- tetragonal VMnSr2O6 [P4/mmm]: DFT (PBEsol) computed band gap 0.00 eV
- hexagonal Bi2CoHf6 [P-62m], +1.5% equibiaxial strain in (0001): PET-OMAD-S (machine-learned potential) strain energy 3.473 meV atom⁻¹, mean in-plane normal stress in the tension-positive convention 2.052 GPa
- monoclinic PdCs2I2F4 [C2/m], -1.2% equibiaxial strain in (010): GLLB-SC computed band gap 1.55 eV
- cubic VNb [Pm-3m], cell parameters taken from NbW: DFT (PBE) (remark: doubtful) net spin moment 0.35 μB per atom
- rock salt rubidium bromide [Fm-3m], +2% equibiaxial strain in (001): DFT (PBE) (remark: without LO-TO splitting) ω_max(Γ) 82 cm-1; vs measured: RbBr (Fm-3m): highest zone-centre phonon = 88 cm⁻¹ (film, far-infrared transmission)
- MnRh6Co [P-6m2], -3.6% uniaxial strain along [1-100]: DFT (PBE) lattice parameter a 5.276 Å, unit cell dimension c 4.338 Å, mass density 11.34 g/cm3, mean nearest-neighbour distance 2.621 Å, d_min(Mn–first shell) 2.637 Å, maximum distance from Mn to its first-shell neighbors 2.738 Å
- tetragonal CuNiTi [I4mm], under uniaxial strain of +1% in the [110] direction: DFT (PBE) DOS within ~0.2 eV of EF 0.459 states/eV per atom, average Fermi velocity 3.616 10⁵ m/s
- tetragonal ZrSiO [P4/nmm]: PET-MAD-S 1.6 (machine-learned potential) modulus of rigidity (Hill average) 116.5 GPa, Hill-averaged Young's modulus 283.4 GPa, second-order elastic constant C11 294.8 GPa, second-order elastic constant C12 112.3 GPa, second-order elastic constant C13 66.42 GPa, second-order elastic constant C33 423.3 GPa